Q: What does PET-OMat-S+D3(BJ) (machine-learned potential) give for Ba2PI [R-3m]?
A: The mean atomic volume is 40 Å³ per atom.

Q: What does PET-OMAD-S (machine-learned potential) give for CaC2 [I4/mmm] (+2.4% equibiaxial strain in (100))?
A: The mean atomic volume is 16 Å³ per atom.
Experimentally, unstrained CaC2 (P-1) has a volume of 16.32 Å³/atom (diffraction).

Q: What does PET-OMAD-S (machine-learned potential) give for antifluorite Mg2Sn?
A: The VRH shear modulus G is 21.90 GPa, the isotropic Young's modulus in the Voigt–Reuss–Hill (VRH) scheme is 56.61 GPa, the elastic constant C11 is 69.25 GPa, the elastic constant C12 is 33.57 GPa, the elastic constant C44 is 25.12 GPa and the maximum phonon frequency at Γ (simulation cell) is 259.7 cm⁻¹.
Experiment gives Mg2Sn (Fm-3m) a shear modulus of 34.2 GPa (Voigt average from measured stiffnesses), a C11 of 82 GPa, a C12 of 20.8 GPa (300 K) and a C44 of 36.6 GPa (sound velocities).

Q: What does PBEsol give for GaAl3As4 [I-42m]?
A: The crystallographic density Dx is 4.085 g/cm^3, the mean distance to the closest neighbouring atom is 2.458 Å, the unit-cell edge length a is 5.678 Å, the cell parameter along the c axis is 11.36 Å and the average of the 4 shortest interatomic distances from the As site is 2.459 Å.

Q: What does optB88-vdW give for BN [P-6m2] (remark: doubtful)?
A: The mh* (harmonic average over directions) is 0.937 m0.

Q: What does PW91 give for HgZnTe2 [R3m]?
A: The computed band gap Eg is 0.0 eV.

Q: What does PBEsol give for zinc-blende CdSe [F-43m]?
A: The computed band gap Eg is 0.4 eV.
When it is measured, the band gap is 1.7 eV (sphalerite, 300 K, direct).

Q: What does PBEsol give for diamond cubic Sn (uniaxial ε_[110] = -2.4%, ε⊥ = 0)?
A: The density of states within about 0.2 eV of the Fermi energy is 0.062 states/eV per atom, the energy relative to the unstrained structure is 4.892 meV atom⁻¹ and the stress along the uniaxial loading direction (positive for tension) is -1.808 GPa.

Task: estimate the PBE+D3(BJ) result for BaAlGeH [P3m1] (at 8 GPa).
Answer: lowest zone-center optical phonon frequency (negative if imaginary) 131.4 cm⁻¹

Q: What does MACE-MPA-0 (machine-learned potential) give for fluorite-type PtGa2?
A: The mean atomic volume is 18 Å³ per atom.
In experiments on it, the volume is 17.21 Å³/atom (diffraction).

Q: What does PBEsol give for C15 ZrMo2 [Fd-3m] (+2.4% equibiaxial strain in (001))?
A: The density of states within about 0.2 eV of the Fermi energy is 0.573 states/eV per atom, the intraband plasma frequency ωp (isotropic average) is 5.006 eV, the ab-plane unscreened plasma frequency is 5.055 eV, the ωp ∥ c is 4.906 eV, the direction-averaged ρλ is 11.71 10⁻¹⁶ Ω m² and the resistivity–mean free path product in the basal plane is 11.54 10⁻¹⁶ Ω m².

Q: What does HSEsol give for TiSi3C4 [P-4m2] (-1% equibiaxial strain in (001))?
A: The computed band gap Eg is 1.8 eV.

Task: estimate the PBEsol result for NiCl [Fm-3m].
Answer: density of states within about 0.2 eV of the Fermi energy 0.797 states/eV per atom, ⟨vF⟩ 3.242 10⁵ m/s, spin polarization near EF -71.02 % and maximum local spin moment 0.863 Bohr magnetons

Task: estimate the PBEsol result for Mg3ZnO4 [P4/mmm] (-1.6% biaxial strain in the (001) plane).
Answer: strain perpendicular to the (001) plane 1.272 %

Task: estimate the PBEsol result for defect chalcopyrite CdGa2Se4 [I-4].
Answer: elastic-constant Debye temperature TD 220.2 K

Task: estimate the SevenNet-0 (machine-learned potential) result for HfZrCN [P4/mmm].
Answer: lowest zone-center optical phonon frequency (negative if imaginary) 130.8 cm⁻¹

Task: estimate the PET-OMat-S (machine-learned potential) result for Al2AsSb [P-4m2].
Answer: lowest zone-center optical phonon frequency (negative if imaginary) 78.72 cm⁻¹

Task: estimate the HSE06 result for cubic Rb2S (P = 2 GPa).
Answer: computed Eg^dir 3.833 eV

Q: What does WC give for Sr4TeS3 [Pm-3m]?
A: The electron effective mass is 0.38 m0.

Task: estimate the PBEsol result for In2PAs [P-4m2].
Answer: mean atomic volume 27 Å³ per atom

Q: What does PBE give for AlB2-type YB2?
A: The mean atomic volume is 12 Å³ per atom.
Experiment gives it a volume of 12.12 Å³/atom (diffraction).

Task: estimate the PBEsol result for ZnGeN2 [R-3m] (remark: doubtful).
Answer: average high-frequency dielectric constant 8.642, direction-averaged lattice contribution to the thermal conductivity at room temperature 5.946 W m⁻¹ K⁻¹, κL perpendicular to c at room temperature 7.041 W m⁻¹ K⁻¹, lattice thermal conductivity parallel to c (300 K) 3.755 W m⁻¹ K⁻¹, κl,avg (300 K, no isotope scattering) 6.035 W m⁻¹ K⁻¹ and n_avg (long-wavelength limit, mean over directions) 2.940
As measured, ZnGeN2 (alloy, P63mc) has a refractive index of 2.35 (film, at 632.8 nm, rutile prism coupling).

Q: What does GW (G0W0@LDA) give for wurtzite MgTe [P63mc]?
A: The computed band gap Eg is 3.6 eV.
Measurements on it find a band gap of 3.49 eV (β, wurtzite, direct).

Task: estimate the PBE result for delta′-NbN (-1% equibiaxial strain in (0001)) (remark: without LO-TO splitting).
Answer: highest Γ-point phonon frequency 648 cm⁻¹

Q: What does PBEsol give for C54 TiSi2 [Fddd] (at 8 GPa)?
A: The B0 is 186 GPa.
Measurements on TiSi2 (Fddd) at ambient pressure find a bulk modulus of 148.9 GPa (single crystal, Hill average of Nakamura's measured elastic constants).

Q: What does GW (G0W0@PBE) give for Li2CN2 [I4/mmm] (shear strain of +1.8% between the [100] and [001] directions) (remark: doubtful: the step to a band edge, which was taken from another method's bands, may not hold here)?
A: The computed Eg^dir is 5.914 eV.

Q: What does GW (G0W0@LDA) give for wurtzite ZnO [P63mc]?
A: The computed band gap Eg is 2.2 eV.
When ZnO (P63mc) is measured, the band gap is 3.44 eV.

Q: What does rev-vdW-DF2 give for Al2SeS [R3m]?
A: The lowest zone-center optical phonon frequency (negative if imaginary) is 75.28 cm⁻¹, the direction-averaged lattice contribution to the thermal conductivity at room temperature is 20.65 W m⁻¹ K⁻¹, the κL perpendicular to c at room temperature is 29.86 W m⁻¹ K⁻¹, the lattice thermal conductivity parallel to c (300 K) is 2.240 W m⁻¹ K⁻¹ and the κl,avg (300 K, no isotope scattering) is 21.88 W m⁻¹ K⁻¹.

Q: What does GFN1-xTB (tight binding) give for B8PN7 [P3m1]?
A: The mean atomic volume is 7 Å³ per atom.

Task: estimate the PBEsol result for lonsdaleite Si (P = 4 GPa).
Answer: VRH shear modulus G 61.12 GPa, isotropic Young's modulus in the Voigt–Reuss–Hill (VRH) scheme 154.8 GPa, elastic constant C11 203.8 GPa, elastic constant C12 69.47 GPa and elastic constant C13 53.50 GPa
Measurements on Si (Fd-3m) find a shear modulus of 66.6 GPa (isotropic aggregate from single-crystal elastic constants). Measurements on Si (phase not stated) find a Young's modulus of 170 GPa (polycrystal, 298 K, polysilicon, uncertainty 10 GPa).

Q: What does HSE06 give for Cs2PbCl6 [Fm-3m] (+2.4% equibiaxial strain in (001))?
A: The computed band gap Eg is 2.6 eV.

Task: estimate the AM05 result for Ge3Si [P-4m2].
Answer: mean atomic volume 22 Å³ per atom